{"formula": "Ba6PdAu2", "sg": "P21/c", "xc": "DFT-r2SCAN", "mean atomic volume [Å³/atom]": 44.5}
{"formula": "Rb₃PtO₂", "sg": "#58", "xc": "DFT-HSE06", "theoretical electronic band gap [eV]": 1.67}
{"formula": "C₁₃H₉Fe₂NO₆S", "sg": "#2", "xc": "r2SCAN+rVV10", "mean Bader effective charge QB of N [e]": -1.31, "mean Bader effective charge QB of H [e]": 0.08, "mean Bader effective charge QB of Fe [e]": 0.87, "mean Bader effective charge QB of C [e]": 0.49, "mean Bader effective charge QB of O [e]": -1.20, "mean Bader effective charge QB of S [e]": -0.27}
{"formula": "Sr₂IrNbO₆", "sg": "#11", "xc": "r2SCAN shifted to the HSE06 gap", "index of refraction along b at a wavelength of 589 nm": 2.59, "n (λ = 589 nm, E at 43° to a)": 2.76, "refractive index at 589 nm at 43° to the c axis": 2.88}
{"formula": "ScMn₆GaSn₅", "sg": "#187", "xc": "DFT-r2SCAN", "elastic constant C11 [GPa]": 124, "elastic constant C12 [GPa]": 24.9, "elastic constant C13 [GPa]": 34.5, "elastic constant C33 [GPa]": 188, "elastic constant C44 [GPa]": 50.5}
{"formula": "C₈H₂₀I₄N₂Pb", "sg": "#14", "xc": "r2SCAN shifted to the HSE06 gap + spin-orbit coupling", "theoretical excess of the optical onset over the energy gap [eV]": 0.00, "photon energy hν at the 10 per micron onset of direct absorption [eV]": 2.78, "α_direct at λ = 589 nm [per μm]": 0.84, "ideal solar cell efficiency for a 0.5 μm thick absorber with direct absorption only [%]": 22.1}
{"formula": "K₂CaSn₂S₄", "sg": "#12", "xc": "r2SCAN+rVV10", "mean Bader effective charge QB of K [e]": 0.82, "mean Bader effective charge QB of Ca [e]": 1.50, "mean Bader effective charge QB of Sn [e]": 0.88, "mean Bader effective charge QB of S [e]": -1.23}
{"formula": "BiScO₃", "sg": "#62", "xc": "DFT-r2SCAN", "O 2p orbital occupancy per atom": 5.0, "O 2p-band center vs. VBM (occupied states) [eV]": -2.49}
{"formula": "MnP₂S₆", "sg": "#5", "xc": "r2SCAN+rVV10", "elastic constant C11 [GPa]": 93.6, "elastic constant C12 [GPa]": 23.2, "elastic constant C13 [GPa]": 2.9, "elastic constant C22 [GPa]": 93.6, "elastic constant C23 [GPa]": 3.7, "elastic constant C33 [GPa]": 34.0}
{"formula": "CuPdCl₄", "sg": "#2", "xc": "r2SCAN+rVV10", "electron band mass [m_0]": 4.10}
{"formula": "MoRh₂Ir", "sg": "#40", "xc": "DFT-r2SCAN", "Mo 4d orbital occupancy per atom": 5.1, "centroid of the occupied Mo 4d PDOS (EF = 0) [eV]": -3.50, "Rh 4d orbital occupancy per atom": 8.2, "centroid of the occupied Rh 4d PDOS (EF = 0) [eV]": -3.48, "Ir 5d orbital occupancy per atom": 7.8, "centroid of the occupied Ir 5d PDOS (EF = 0) [eV]": -3.95}
{"formula": "CsAgIn₂Br₈", "sg": "#147", "xc": "r2SCAN+rVV10", "NN In–Br separation [Å]": 2.52, "NN Ag–Br separation [Å]": 2.83, "NN Cs–Br separation [Å]": 3.95}
{"formula": "Y2Pd2Au", "sg": "P4/mbm", "xc": "DFT-r2SCAN", "remark": "metallic, and in good metals electrons carry most of the heat", "bulk modulus divided by modulus of rigidity": 4.15, "longitudinal acoustic velocity [km/s]": 3.78, "transverse acoustic velocity [km/s]": 1.61, "mean acoustic wave velocity [km/s]": 1.82, "Debye temperature TD [K]": 197, "glass limit of κ_lat [W/(m K)]": 0.51}
{"formula": "D019 Co3Pt", "sg": "P63/mmc", "xc": "DFT-r2SCAN", "slope of ln(magnetic moment) vs. ln(volume)": 0.41, "bulk modulus (K) [GPa]": 229}
{"formula": "VCoPt14", "sg": "P4/mmm", "xc": "DFT-r2SCAN", "theoretical electronic band gap [eV]": 0.00}
{"formula": "Ba₂Cu(AsO₄)₂", "sg": "#2", "xc": "DFT-r2SCAN", "theoretical electronic band gap [eV]": 1.86}
{"formula": "Sr3Rh4Al12", "sg": "P63/mmc", "xc": "DFT-r2SCAN", "L* value": 74, "CIELAB a*": -3, "b*": -6, "chroma C*": 6}
{"formula": "CaNi₄As₃", "sg": "#123", "xc": "DFT-r2SCAN", "real part of the dielectric function at 633 nm": -2.0, "imaginary permittivity ε″ at 633 nm": 12}
{"formula": "CoSc₆Te₅", "sg": "#12", "xc": "r2SCAN+rVV10", "mean Bader effective charge QB of Co [e]": -2.57, "mean Bader effective charge QB of Sc [e]": 1.53, "mean Bader effective charge QB of Te [e]": -1.32}
{"formula": "Zr₄NS₅", "sg": "#12", "xc": "DFT-r2SCAN", "real part of the dielectric function at 633 nm": 3.2, "imaginary permittivity ε″ at 633 nm": 19}
{"formula": "NH₄CuPO₄·H₂O", "sg": "#31", "xc": "r2SCAN+rVV10", "ΔE_hull [meV/atom]": 19, "cohesive energy [eV/atom]": 4.13, "density [g/cm^3]": 2.79}
{"formula": "KV5S8", "sg": "Cm", "xc": "DFT-r2SCAN", "elastic constant C11 [GPa]": 114, "elastic constant C12 [GPa]": 33.1, "elastic constant C13 [GPa]": 38.1, "elastic constant C22 [GPa]": 144, "elastic constant C23 [GPa]": 38.0, "elastic constant C33 [GPa]": 113}
{"formula": "Mn13Si2", "sg": "P-1", "xc": "DFT-r2SCAN", "E_f [eV/atom]": -0.07}
{"formula": "RbNdBeF₆", "sg": "#11", "xc": "DFT-r2SCAN", "electron band mass [m_0]": 0.83}
{"formula": "Mg₈IrBi₂", "sg": "#12", "xc": "DFT-r2SCAN", "Im ε_inter at ħω = 0.5 eV": 28, "Im ε_inter at ħω = 0.75 eV": 16, "Im ε_inter at ħω = 1 eV": 21, "Im ε_inter at ħω = 1.25 eV": 31, "Im ε_inter at ħω = 1.5 eV": 28, "Im ε_inter at ħω = 2 eV": 26}
{"formula": "Cu₄AuGa₂", "sg": "#71", "xc": "DFT-r2SCAN", "E_f [eV/atom]": -0.09}
{"formula": "Cs2RbTl3Cl6", "sg": "C2/m", "xc": "r2SCAN+rVV10", "ΔE_hull [meV/atom]": 42, "cohesive energy [eV/atom]": 3.17, "density [g/cm^3]": 4.59, "formation energy with SOC [eV/atom]": -1.681}
{"formula": "Sr₂Zn₄AlSi₃", "sg": "#115", "xc": "DFT-r2SCAN", "bulk elastic modulus [GPa]": 70}
{"formula": "LaY₂PdPt₂Sn₃", "sg": "#38", "case": "recoil-free γ-ray resonance absorption by tin-119", "xc": "DFT-r2SCAN", "mean IS (vs. CaSnO₃ or SnO₂) [mm/s]": 1.76}
{"formula": "Cd₂ZnTe₂Se", "sg": "#36", "xc": "r2SCAN+rVV10", "bulk modulus divided by modulus of rigidity": 2.93, "longitudinal acoustic velocity [km/s]": 3.53, "transverse acoustic velocity [km/s]": 1.71, "mean acoustic wave velocity [km/s]": 1.92, "Debye temperature TD [K]": 184, "glass limit of κ_lat [W/(m K)]": 0.40}
{"formula": "C₆H₄O₂NI", "sg": "#4", "xc": "r2SCAN+rVV10", "mean atomic volume [Å³/atom]": 12.3, "lab value": "volume = 12.93 Å³/atom (213 K, diffraction)"}
{"formula": "C₁₂H₁₂CdN₁₂", "sg": "#2", "xc": "r2SCAN+rVV10", "mean Bader effective charge QB of Cd [e]": 1.38, "mean Bader effective charge QB of C [e]": 1.01, "mean Bader effective charge QB of N [e]": -1.22, "mean Bader effective charge QB of H [e]": 0.09}